Simulation summary

Compound; Symmetry; Case; experimental value; Functional; Remark; Result
NaBiS2; R-3m; -; NaBiS2 (alloy, Fm-3m): band gap 1.4 eV (nanostructure, optical absorption); HSE03; -; calculated band-gap energy 1.98 eV
SiGe; Cm; +1.5% uniaxial strain along [100]; -; DFT (PBEsol); -; average volume per atom 22.0 Å^3/atom
Er11Fe4P6; C2/m; -; -; DFT (PBE); -; enthalpy of formation -0.91 eV per atom
GaAlO3; R3c; -3% uniaxial strain along [0001]; GaAlO3 (alloy, R-3c): band gap 6.45 eV (film, XPS energy-loss onset); DFT (PBEsol); -; calculated minimum direct band gap 3.745 eV
wurtzite CdO; -; -; CdO (Fm-3m): optical gap 2.5 eV; DFT (r2SCAN); -; calculated band-gap energy 0.16 eV
Cd4HgTe5; Imm2; -; -; DFT (PBEsol); -; "ρ_calc 6.249 g cm⁻³; average nearest-neighbor distance ⟨dNN⟩ 2.810 Å; a 4.602 Å; b lattice parameter 22.96 Å; unit-cell edge length c 6.480 Å; average nearest-neighbor distance at the 4-coordinate Te site 2.812 Å"
Al4Se3S; P3m1; -; -; hybrid DFT (HSE06); -; calculated band-gap energy 1.96 eV
In4Cl3Br; P4/mmm; at 4.5 GPa; -; optB88-vdW; -; average volume per atom 25.3 Å^3/atom
Hf2Zr2CN3; R3m; +3% uniaxial strain along [0001]; -; DFT (PBEsol); -; "a 3.195 Å; unit-cell edge length c 32.52 Å; ρ_calc 10.28 g cm⁻³; average nearest-neighbor distance ⟨dNN⟩ 2.266 Å; shortest bond length from Hf to its first coordination sphere 2.236 Å; longest Hf bond length in the first coordination shell 2.325 Å"
LiNi2P; P-3c1; -; -; DFT (PBE); -; enthalpy of formation -0.46 eV per atom
cubic BaTiO3; Pm-3m; -; band gap 3.41 eV (thermal gap from high-temperature equilibrium conductivity (above 600 C), conductivity minimum vs PO2); GW (G0W0@LDA); -; calculated minimum direct band gap 3.336 eV
CdSiAsBr; P3m1; on the lattice of CdSiAsCl; -; rev-vdW-DF2; doubtful: the average over energy may be far from the value at the Fermi level itself, and can even change the other way; DOS near EF (about ±0.2 eV) 0.204 states/eV per atom
ScGaAlN3; P3m1; -; -; DFT (PBEsol); -; me* 0.25 m0
Pb4S2SeTe; Pm; -; -; rev-vdW-DF2; -; enthalpy of formation -0.53 eV per atom
SrCeO3; P3m1; -3% biaxial strain in the (0001) plane; -; DFT (PBE); -; "energy difference ΔE with respect to the unstrained lattice 22.28 meV/atom; direction-averaged in-plane stress σip (positive for tension) -7.682 GPa"
3C-SiC; F-43m; -3% biaxial strain in the (111) plane; unstrained SiC (3C, zincblende, F-43m): band gap 2.4 eV (298 K); PBE0@PBE; -; calculated band-gap energy 2.70 eV
In2SbP; P-4m2; -; -; r²SCAN0+D4; -; calculated band-gap energy 0.98 eV
SrCaSi; Pnma; +2% biaxial strain in the (001) plane; -; HSE06@PBE; -; calculated band-gap energy 0.91 eV
Pd2Se3S; Pc; -; -; rev-vdW-DF2; -; average volume per atom 20.6 Å^3/atom
Zn2Sn3O8; C2/m; at 3 GPa; -; DFT (PBEsol); -; average volume per atom 12.1 Å^3/atom
cubic perovskite SrNbO3; Pm-3m; -; -; DFT (PBE); -; DOS near EF (about ±0.2 eV) 0.249 states/eV per atom
alpha-Ge3N4; -; +4.5% biaxial strain in the (0001) plane; -; mBJ; -; calculated minimum direct band gap 2.612 eV
FeVO4; Cmmm; -; FeVO4 (Cmcm): volume 11.86 Å³/atom (diffraction); PET-OMat-S (machine-learned potential); -; average volume per atom 10.5 Å^3/atom
Ti2GeO6; C222; -; -; DFT (PBE); -; average volume per atom 19.2 Å^3/atom